Simulation summary

- ruthenium boride Ru₂B₃ in P6₃/mmc, No. 194, (10-10) slab, d_slab = 5.0 Å: r2SCAN+D3(BJ)-ATM (remark: doubtful) density of states within about 0.2 eV of the Fermi level 0.426 states/eV per atom
- (111)-oriented gold surface, d_slab = 7.1 Å: r2SCAN+D3(BJ) (remark: doubtful: it includes the strain energy of another functional's geometry) surface energy 1.28 J/m² [experiment: Au (fcc, Fm-3m): mean surface energy = 1.4 J/m²]
- (100)-oriented zirconium dioxide surface in Pca2₁, No. 29, d_slab = 5.3 Å: SevenNet-l3i5 (machine-learned potential) surface energy 0.95 J/m² [experiment: ZrO2 (monoclinic, P21/c): mean surface energy = 2.9 J/m² (surface enthalpy, hydrated surface, averaged over facets, calorimetry on nanoparticles)]
- HfSSe in P2₁/m, No. 11, sheet, 3-layer slab: PBE+D3(BJ) ionization potential 5.74 eV
- 15R-SiC in R3m: GGA-PBE lattice constant a 3.094 Å, lattice constant c 37.95 Å [experiment: a = 3.08, c = 37.801 Å (15R)]
- (11-20)-oriented ordered Mg₀.₅Zn₀.₅O surface in P3m1, No. 156, d_slab = 9.9 Å: GGA-PBE calculated smallest direct gap 2.073 eV [experiment: Mg0.5Zn0.5O (alloy, P63mc): band gap = 4.5 eV (film)]
- ordered BiSbS₀.₅Te₀.₅Se₂ in Pm, No. 6, sheet, 2-layer slab: PBE+D3(BJ) cleavage energy 0.42 J/m²
- (111)-oriented fluorite-type cobalt disilicide surface in Fm-3m, No. 225, d_slab = 15.5 Å: GGA-PBE density of states within about 0.2 eV of the Fermi level 0.477 states/eV per atom
- Nb in Im-3m: GGA-PBEsol density of states within about 0.4 eV of the Fermi level 1.403 states/eV per atom
- δ-WN in P-6m2, (11-20) surface, 5.7 Å film: GGA-PBE work function 4.43 eV [experiment: WN (phase not stated): work function = 5 eV]
- CoFe in Pm-3m, (110) surface, 4.0 Å film: GGA-PBEsol net moment 2.26 μB per atom
- ruthenium palladium nickel germanide RuPd₂NiGe₂ in P-4m2, No. 115, (001) slab, d_slab = 6.5 Å: r²SCAN (remark: doubtful: it includes the strain energy of another functional's geometry) surface energy 1.32 J/m²